When Bi3Se2S2Cl in C2/m is calculated with perturbation theory (r2SCAN), the ε_inf specified in the AMSET settings is 11.2. When CsRbMoO4 in P3m1 is calculated with r²SCAN, the formation energy per atom is -2.27 eV per atom. When Ba2ScPaO6 in Fm-3m is calculated with r2SCAN+rVV10, the D_calc is 6.91 g/cm3, the decomposition energy (negative if stable) is -67 meV per atom and the energy of cohesion is 6.97 eV per atom. We ran r2SCAN, for the best-conducting or the mean polarisation on Mg2HgIn in I4/mmm and found that its energy ħω_pl of the lowest plasma resonance (highest-conductivity or mean polarisation) is 10.57 eV. When KBaTeBr in R3m is calculated with vdW-DF-cx, the D_calc is 3.97 g/cm3 and the decomposition energy (negative if stable) is 81 meV per atom. We ran r2SCAN+rVV10 on Ba2SrIn2O6 in I4/mmm and found that its net spin moment is 0.00 μB per atom. When BaPt2Al2 in P4/nmm is calculated with r2SCAN+rVV10, the D_calc is 9.30 g/cm3, the decomposition energy (negative if stable) is 48 meV per atom, the energy of cohesion is 5.33 eV per atom and the D(E_F) is 0.52 per eV per atom. We ran HSE on CuBSeS in Cc and found that its calculated E_g (direct) is 2.37 eV. We ran r2SCAN+rVV10 on Cs3ZnI5 in I4/mcm and found that its calculated E_g (direct) is 3.76 eV. In experiments on Cs3ZnI5 (zero-dimensional halide with isolated ZnI4 tetrahedra, Pnma), the optical gap is 4.33 eV (diffuse reflectance). We ran r2SCAN, for the best-conducting or the mean polarisation on rocksalt ZrS and found that its energy ħω_pl of the lowest plasma resonance (highest-conductivity or mean polarisation) is 4.12 eV. When KMo6S6 in P-6 is calculated with r2SCAN+rVV10, the formation energy per atom is -0.77 eV per atom. When BaPtAs2 in Cmcm is calculated with r²SCAN, the volume per atom is 23.5 Å3/atom.